According to optB88-vdW, H2CoO2 [P-3m1] (remark: doubtful: the average over energy may be far from the value at the Fermi level itself, and can even change the other way) has a D(E) averaged from about 0.2 eV below to about 0.2 eV above E_F of 0.976 states/eV per atom.
At the BLYP level, MgCd2ZnS4 [P3m1] (+2% uniaxial strain along [1-100]) shows a m_h* (harmonic average over directions) of 0.497 m_0.
At the DFT (PBE) level, PbGe2SiO8 [C2] shows a cell volume per atom of 16.3 A^3/atom.
At the DFT-LDA level, Li2NbOsS6 [R-3] (at 2 GPa) shows a D(E) averaged from about 0.2 eV below to about 0.2 eV above E_F of 0.706 states/eV per atom.
According to r2SCAN meta-GGA, a sheet of WS2 has a calculated energy gap of 1.89 eV.
Measurements on unstrained NbO2 (I41/a) find a volume of 11.71 Å³/atom (diffraction). At the r2SCAN meta-GGA level, NbO2 [I4_1/amd] (-0.5% uniaxial strain along [110]) shows a cell volume per atom of 11.8 A^3/atom.
At the DFT-LDA level, BeLa2Sb2S [P-6m2] (on the lattice of BeLa2Sb2Se) shows a calculated energy gap of 0.34 eV.
According to MACE-MPA-0 (machine-learned potential), Ti [P6/mmm] (+1.6% biaxial strain in the (11-20) plane, other dimensions held) has an energy difference ΔE with respect to the unstrained lattice of 8.328 meV/atom and an average in-plane stress (σ_xx + σ_yy)/2 (tensile > 0) of 4.768 GPa.
At the GFN1-xTB (tight binding) level, SiGe7 [P-43m] (-1% biaxial strain in the (110) plane) shows an energy difference ΔE with respect to the unstrained lattice of 2.031 meV/atom and an average in-plane stress (σ_xx + σ_yy)/2 (tensile > 0) of -1.344 GPa.
According to PET-MAD-S 1.6 (machine-learned potential), SnGe [F222] has a cell volume per atom of 23.2 A^3/atom.
At the DFT (PBEsol) level, Ti2CdPb [I4/mmm] shows a D(E) averaged from about 0.4 eV below to about 0.4 eV above E_F of 0.937 states/eV per atom.
Measurements on Co (Fm-3m) find a saturation moment per atom of 1.7 μB (fcc, bulk phase value). According to WC, Co [Fm-3m] has a magnetic moment of 1.63 Bohr magnetons per atom.
At the HSE06 hybrid DFT level, Mn2Te3 [R-3c] (+1.6% biaxial strain in the (0001) plane) shows a magnetic moment of 0.00 Bohr magnetons per atom.
According to rVV10, AlBN2 [Amm2] (at 0.5 GPa) (remark: doubtful) has a m_h* (harmonic average over directions) of 1.835 m_0.
At the DFT (PBE) level, W [Im-3m] shows a D(E) averaged from about 0.2 eV below to about 0.2 eV above E_F of 0.447 states/eV per atom and an avg. Fermi velocity v_F of 7.998 10⁵ m/s.
At the r2SCAN meta-GGA level, L10 AgAu (+2% uniaxial strain along [100], other dimensions held) shows a mean nearest-neighbor separation of 2.885 Å, a distance from silver to the closest atom in its first coordination shell of 2.885 Å and a maximum first-shell Ag–neighbour separation r_max of 2.943 Å.